Computed values

| compound | symmetry | case | functional | remark | result | measured |
|---|---|---|---|---|---|---|
| trigonal Co9Mn5 | P3m1 | - | PET-OMat-S (machine-learned potential) | - | elastic constant C44 103.6 GPa | - |
| HfO2 | P42/nmc | -1% biaxial strain in the (001) plane | PET-OMAD-S (machine-learned potential) | - | V/N 11 Å3/atom | unstrained HfO2 (P21/c): volume = 11.53 Å³/atom (diffraction) |
| cubic Au2NiAg | F-43m | - | DFT-PBE | - | ΔEf 0.1 eV/atom | - |
| Mn2BiBr | P3m1 | on the lattice of Mn2BiCl | DFT (r2SCAN) | - | net magnetic moment μ 0.0 μ_B/atom | - |
| rocksalt ScN | - | - | DFT (LDA) | without LO-TO splitting | highest-frequency Γ mode without LO–TO splitting 315 1/cm | ScN (Fm-3m): highest zone-centre phonon = 340.7 cm⁻¹ (film, spectroscopic ellipsometry) |
| hexagonal MoVP2Br2 | P-6m2 | - | r2SCAN+rVV10 | - | density of states N(E) averaged over approximately EF ± 0.2 eV 1.009 states/eV per atom | - |
| orthorhombic Fe2P | Pnma | - | PET-OMat-S (machine-learned potential) | - | V/N 11 Å3/atom | Fe2P (P-62m): volume = 11.46 Å³/atom (295 K, diffraction) |
| corundum-type In2O3 | R-3c | - | SevenNet-0 (machine-learned potential) | - | V/N 13 Å3/atom | volume = 12.61 Å³/atom (diffraction) |
| orthorhombic LuZrTaV | Pmm2 | - | DFT-PBEsol | - | V/N 19 Å3/atom | - |
| AlSb | F-43m | - | PW91 | without LO-TO splitting | highest-frequency Γ mode without LO–TO splitting 305 1/cm | highest zone-centre phonon = 319 cm⁻¹ (infrared reststrahlen reflectivity) |
| hexagonal diamond Si | P6_3/mmc | - | DFT-PBE | - | longitudinal sound velocity vl (polycrystalline) 8.663 km/s; vt (polycrystal) 5.203 km/s; Debye temperature ΘD from the average sound velocity 626.9 K | Si (Fd-3m): transverse speed of sound = 5.34 km/s; Si (cubic, Fd-3m): longitudinal speed of sound = 9 km/s; Si (phase not stated): Debye temperature = 645 K (low temperature limit) |
| orthorhombic TiCoNi2Al2 | Amm2 | - | DFT-PBE | - | density of states N(E) averaged over approximately EF ± 0.2 eV 0.726 states/eV per atom | - |
| rhombohedral ordered Sc0.5In0.5N | R-3m | - | PET-OMAD-S (machine-learned potential) | without LO-TO splitting | highest-frequency Γ mode without LO–TO splitting 569 1/cm | - |
| orthorhombic PtGe | Pnma | cell parameters taken from NiGe | DFT-PBEsol | - | lowest zone-centre optic mode frequency (negative when imaginary) 103.2 1/cm | - |
| PbSi5C6 | P3m1 | - | DFT (r2SCAN) | - | V/N 12 Å3/atom | - |
| tetragonal RbLaBi | I4/mmm | - | DFT-PBE | - | calculated density 5.386 g/cm^3; mean nearest-neighbour distance 3.596 Å; length of lattice vector a 5.238 Å; c 19.47 Å; mean bond length between the Rb site and its 13 nearest neighbours 4.275 Å | - |
| kesterite-type Cu2ZnGeTe4 | - | ε_biax = +1.6% in the (001) plane | MACE-MPA-0 (machine-learned potential) | - | strain energy Es 2.215 meV per atom; mean in-plane normal stress in the tension-positive convention 0.788 GPa | - |
| TaRuO4 | Cmmm | - | DFT-PBE | - | ΔEf -1.9 eV/atom | - |
| monoclinic NbTi2VS8 | P2/m | - | SevenNet-0 (machine-learned potential) | - | V/N 19 Å3/atom | - |
| tetragonal AuCl | P4_2/ncm | - | DFT (LDA) | - | V/N 23 Å3/atom | - |
| hcp Y | - | ε_biax = +1.2% in the (0001) plane | DFT-PBEsol | - | density of states N(E) averaged over approximately EF ± 0.2 eV 1.902 states/eV per atom; Fermi velocity averaged over the Fermi surface 2.697 10⁵ m/s; strain energy Es 2.187 meV per atom; mean in-plane normal stress in the tension-positive convention 1.003 GPa | - |
| monoclinic MgCdZn4O6 | P2/m | ε_biax = -1.6% in the (001) plane | DFT-PBEsol | - | strain energy Es 5.291 meV per atom; mean in-plane normal stress in the tension-positive convention -5.017 GPa | - |
| hexagonal HfZr2N3 | P-6m2 | - | RPBE | doubtful: it includes the strain energy of another functional's geometry | ΔEf -1.5 eV/atom | - |
| B2 CoFe | Pm-3m | - | RPBE | - | net magnetic moment μ 2.3 μ_B/atom | saturation moment per atom = 2.42 μB (ordered alloy) |